Calculated properties

At the r²SCAN level, Ba2MgInAl6 in C222 shows an E_f of -0.29 eV per atom. At the LDA level, NbPd4 in I4/m shows a cell volume per atom of 14.5 Å3/atom. According to WC, 2H-SiC in P63mc has a cell volume per atom of 10.5 Å3/atom. In experiments on it, the volume is 10.34 Å³/atom (diffraction). According to r²SCAN, CaYCo2Ge2 in C2/m (remark: doubtful: it relaxed to a cell whose proportions differ from the given one's by over 8%) has an average DOS within approximately ±0.4 eV of the Fermi level of 0.884 states/eV per atom. According to r2SCAN+rVV10, Cs2Pd2CoS4 in Fmmm has a maximum local spin moment of 1.087 Bohr magnetons. According to HISS, Sn2SiGe2 in R3m (at 2 GPa) has a cell volume per atom of 25.7 Å3/atom. According to r²SCAN, CuPt in Pmma has an E_f of -0.13 eV per atom. At the SevenNet-0 (machine-learned potential) level, ScPtNiCu in Pmmm shows a compression modulus of 140 GPa.